Calculated properties

[hybrid DFT (HSE06)] bixbyite-type Sm2O3: energy of formation = -3.57 eV per atom [observed: formation enthalpy -1826 kJ/mol (cubic)]
[r2SCAN+rVV10] rhombohedral LuOF (R-3m): volume = 13.4 Å³ per atom
[r2SCAN+U] trigonal KFePdF6 (P312): density = 3.55 g/cm³, energy above competing phases = 35 meV/atom
[r2SCANh] triclinic BaAl2GeS6 (P1): theoretical least direct gap = 4.04 eV, density = 3.23 g/cm³, energy above competing phases = 7 meV/atom
[hybrid DFT (HSE06)] rhombohedral Hg2S2O6 (R-3): theoretical least direct gap = 3.39 eV
[r2SCANh] orthorhombic InAl2P3 (Cmc2_1): theoretical least direct gap = 2.90 eV, density = 3.29 g/cm³
[hybrid DFT (HSE06)] trigonal KBaBiF6 (P3): volume = 17.0 Å³ per atom
[r2SCANh] trigonal MgBe2P2 (P-3m1): energy of formation = -0.59 eV per atom
[DFT (r2SCAN)] triclinic K2Ba4Nb2O9(O2) (P1), spin-restricted: energy of formation = -2.73 eV per atom
[DFT (r2SCAN)] tetragonal Li6BeSiN4 (I-4): energy of formation = -0.86 eV per atom
[HSEsol] SrThTe2 (P63/mmc): theoretical band gap = 0.00 eV
[DFT (LDA)] TaNCl (Pmmn), compare: mixture: theoretical band gap in LDA = 0.00 eV
[a learned potential, which relaxed it where DFT didn't] orthorhombic Si2CNF (Pca2_1): volume, as a learned potential alone relaxes it = 11.47 Å³ per atom, formation energy, as a learned potential alone relaxes it = -1.371 eV per atom, energy above rivals, as a learned potential alone relaxes it = 69 meV per atom
[hybrid DFT (HSE06)] orthorhombic KI3 (Pnma): theoretical band gap = 2.51 eV
[DFT (r2SCAN)] rhombohedral Cs2Zn3Al3P6 (R32), spin-restricted: volume = 22.6 Å³ per atom
[r2SCAN+rVV10, from the elastic constants] monoclinic NaMn2AlO6 (C2/m): longitudinal sound speed of a polycrystal = 6.30 km/s, shear sound speed of a polycrystal = 3.66 km/s, Debye temperature from the elastic constants = 449 K
[r2SCAN+rVV10] trigonal Ni2TeO6 (P-31m) (remark: the magnetic order is undecided): net moment = 0.00 μB per atom
[DFT-PBE] orthorhombic La3Co2Sn7 (Cmmm): volume = 25.0 Å³ per atom [observed: volume 24.28 Å³/atom (diffraction)]
[r2SCAN+rVV10] tetragonal Ba2ScHO3 (I4mm): energy of formation = -2.86 eV per atom
[DFT (r2SCAN)] orthorhombic PbBiO2I (Cmcm): energy of formation = -1.23 eV per atom
[DFT (r2SCAN)] monoclinic ZnS2O7 (P2_1/c): net moment = 0.00 μB per atom
[DFT-PBE] hexagonal Fe7B3 (P6_3mc): net moment = 1.29 μB per atom
[hybrid DFT (HSE06)] trigonal Rb4BiSnI3 (P-3m1): theoretical least direct gap = 0.51 eV
[DFT (r2SCAN)] rhombohedral SrCa4O5 (R-3m): energy of formation = -3.15 eV per atom